AgBa$_{2}$O$_{8}$P$_{2}$ (No. 12)
functional: DFT (r2SCAN)
largest atomic moment: 0.44 μB
magnetisation: 0.00 T
lead of parallel spins over the best other order: -41 meV per magnetic atom

MnO$_{6}$SrTc$_{2}$ (No. 137)
functional: r²SCAN+U
largest atomic moment: 4.20 μB
magnetisation: 0.00 T
lead of parallel spins over the best other order: -184 meV per magnetic atom

F$_{4}$FeLi$_{2}$ (No. 5)
functional: r²SCAN+U
remark: the magnetic order is undecided
largest atomic moment: 3.47 μB
magnetisation: 0.62 T

Br$_{3}$I$_{3}$MnTc (No. 143)
functional: r²SCAN+U
largest atomic moment: 4.51 μB
magnetisation: 0.00 T
lead of parallel spins over the best other order: -13.5 meV per magnetic atom

Ta2S3 (Pm)
functional: r²SCAN+rVV10
remark: the magnetic order is undecided
largest atomic moment: 0.11 μB
magnetisation: 0.01 T
size of the spin polarisation at Fermi level: 26 %
lead of parallel spins over the best other order: 2 meV per magnetic atom

Mg$_{5}$MnNiO$_{8}$ (No. 71)
functional: r²SCAN+rVV10
largest atomic moment: 2.54 μB
magnetisation: 0.00 T
lead of parallel spins over the best other order: -13 meV per magnetic atom

MnCN2 (Pnnm)
functional: DFT (r2SCAN)
largest atomic moment: 4.23 μB
magnetisation: 0.00 T
lead of parallel spins over the best other order: -71 meV per magnetic atom

CdNiTc2O6 (Pc)
functional: r²SCAN+U
largest atomic moment: 1.66 μB
magnetisation: 0.00 T
lead of parallel spins over the best other order: -136 meV per magnetic atom

chromium orthovanadate (CrVO$_{4}$) (No. 33)
functional: r²SCAN+U
largest atomic moment: 2.33 μB
magnetisation: 0.60 T
lead of parallel spins over the best other order: 8.7 meV per magnetic atom
experimental value: CrVO4 (Cmcm): ordered moment = 2.1 μB (powder, for Cr, 4.2 K, low-resolution neutron diffraction)

W7Al (Im-3m)
functional: DFT (r2SCAN)
remark: the magnetic order is undecided
largest atomic moment: 0.07 μB
magnetisation: 0.03 T
size of the spin polarisation at Fermi level: 12 %
lead of parallel spins over the best other order: 0.5 meV per magnetic atom

GaMg$_{3}$Yb$_{4}$ (No. 229)
functional: DFT (r2SCAN)
largest atomic moment: 0.13 μB
magnetisation: 0.03 T
size of the spin polarisation at Fermi level: 55 %
lead of parallel spins over the best other order: 0.6 meV per magnetic atom

Cr$_{2}$O$_{4}$Sr (No. 11)
functional: r²SCAN+rVV10
largest atomic moment: 2.37 μB
magnetisation: 0.00 T
lead of parallel spins over the best other order: -50 meV per magnetic atom

Ge$_{2}$MgY$_{2}$ (No. 71)
functional: DFT (r2SCAN)
remark: the magnetic order is undecided
largest atomic moment: 0.15 μB
magnetisation: 0.09 T
size of the spin polarisation at Fermi level: 19 %
lead of parallel spins over the best other order: 3.8 meV per magnetic atom

LaOTe$_{2}$V (No. 12)
functional: DFT (r2SCAN)
remark: the magnetic order is undecided
largest atomic moment: 2.19 μB
magnetisation: 0.22 T
size of the spin polarisation at Fermi level: 79 %
lead of parallel spins over the best other order: 2 meV per magnetic atom

MnGaSb2O6 (P1)
functional: r²SCAN+rVV10
remark: the magnetic order is undecided
largest atomic moment: 3.25 μB
magnetisation: 0.32 T
lead of parallel spins over the best other order: 0.0 meV per magnetic atom

Cl$_{6}$ReV (No. 163)
functional: r²SCAN+U+rVV10
largest atomic moment: 2.36 μB
magnetisation: 0.00 T
lead of parallel spins over the best other order: -69 meV per magnetic atom

TiF2 (P42/mnm)
functional: r²SCAN+U
largest atomic moment: 1.39 μB
magnetisation: 0.00 T
lead of parallel spins over the best other order: -3 meV per magnetic atom

MnN$_{2}$V (No. 63)
functional: DFT (r2SCAN)
largest atomic moment: 3.15 μB
magnetisation: 0.00 T
size of the spin polarisation at Fermi level: 0.0 %
lead of parallel spins over the best other order: -59.5 meV per magnetic atom

Cu$_{2}$IO$_{6}$ (No. 10)
functional: r²SCAN+rVV10
largest atomic moment: 0.94 μB
magnetisation: 0.00 T
lead of parallel spins over the best other order: -24 meV per magnetic atom

Li$_{3}$MnNi$_{4}$O$_{8}$ (No. 2)
functional: DFT (r2SCAN)
remark: the magnetic order is undecided
largest atomic moment: 2.54 μB
magnetisation: 0.00 T
lead of parallel spins over the best other order: -82 meV per magnetic atom

Cs2MnCl6 (Fm-3m)
functional: r²SCAN+rVV10
largest atomic moment: 2.91 μB
magnetisation: 0.00 T
lead of parallel spins over the best other order: -2 meV per magnetic atom

CuGaF6 (R-3)
functional: DFT (PBE)
largest atomic moment: 1.11 μB
magnetisation: 0.00 T
lead of parallel spins over the best other order: -4 meV per magnetic atom

K$_{5}$Mo$_{3}$O$_{31}$Re$_{8}$ (No. 38)
functional: DFT (r2SCAN)
remark: the magnetic order is undecided
largest atomic moment: 0.26 μB
magnetisation: 0.02 T
size of the spin polarisation at Fermi level: 15 %

Cl$_{3}$GaV (No. 63)
functional: r²SCAN+U+rVV10
largest atomic moment: 2.42 μB
magnetisation: 0.00 T
lead of parallel spins over the best other order: -119 meV per magnetic atom

Li$_{2}$O$_{2}$V (No. 164)
functional: hybrid DFT (HSE06)
largest atomic moment: 2.22 μB
magnetisation: 0.00 T
lead of parallel spins over the best other order: -174 meV per magnetic atom

Ba$_{2}$BiEuO$_{6}$ (No. 148)
functional: r²SCAN+rVV10
remark: the magnetic order is undecided
largest atomic moment: 5.90 μB
magnetisation: 0.43 T
lead of parallel spins over the best other order: 0.0 meV per magnetic atom

FeNaS$_{2}$ (No. 64)
functional: DFT (r2SCAN)
largest atomic moment: 3.31 μB
magnetisation: 0.00 T
lead of parallel spins over the best other order: -527 meV per magnetic atom

Mn$_{2}$Pt$_{3}$RuZn$_{2}$ (No. 123)
functional: DFT (r2SCAN)
largest atomic moment: 4.03 μB
magnetisation: 0.00 T
size of the spin polarisation at Fermi level: 0.0 %
lead of parallel spins over the best other order: -76.5 meV per magnetic atom

Dy$_{2}$NiO$_{4}$ (No. 64)
functional: r²SCAN+U
remark: 4f moments left out
largest atomic moment: 1.61 μB
magnetisation: 0.00 T
lead of parallel spins over the best other order: -106 meV per magnetic atom

H$_{6}$Li$_{2}$MnO$_{6}$ (No. 159)
functional: r²SCAN+rVV10
remark: the magnetic order is undecided
largest atomic moment: 2.55 μB
magnetisation: 0.00 T
lead of parallel spins over the best other order: 0.0 meV per magnetic atom

Bi$_{2}$CoHfO$_{6}$ (No. 14)
functional: DFT (r2SCAN)
largest atomic moment: 2.59 μB
magnetisation: 0.00 T
lead of parallel spins over the best other order: -2 meV per magnetic atom

CsFeTiO4 (I-4)
functional: r²SCAN+U
largest atomic moment: 3.76 μB
magnetisation: 0.00 T
lead of parallel spins over the best other order: -8 meV per magnetic atom